First-principles data

Formula & Symmetry & Case & Functional & Remark & Result & measured \\
\hline
orthorhombic VO$_{2}$F (vanadium dioxyfluoride) & Imma & - & hybrid DFT (HSE06) & - & D$_{calc}$ 3.458 g/cc; ⟨d$_{NN}$⟩ 1.812 Å; lattice parameter along the a axis 5.244 Å; unit-cell parameter b 7.070 Å; lattice parameter c 5.281 Å; average nearest-neighbor distance at the 6-coordinate V site 1.835 Å & - \\
tetragonal YTi$_{2}$TaO$_{8}$ & I$\bar{4}$m2 & - & MACE-MPA-0 (machine-learned potential) & - & lowest zone-centre optic mode frequency (negative when imaginary) 108.8 cm^-1 & - \\
cubic Ca$_{6}$SnS$_{8}$ & Fm$\bar{3}$m & - & DFT (LDA) & doubtful: it includes the strain energy of another functional's geometry & formation energy per atom -1.95 eV/atom & - \\
1T-palladium diselenide & - & +0.75% shear, axes [0001] and [1$\bar{1}$00] & DFT (PBEsol) & without LO-TO splitting & maximum zone-center phonon frequency (no LO-TO splitting) 226 cm^-1 & unstrained PdSe2 (orthorhombic puckered pentagonal layered, Pbca): highest zone-centre phonon = 271.5 cm⁻¹ (300 K, Raman) \\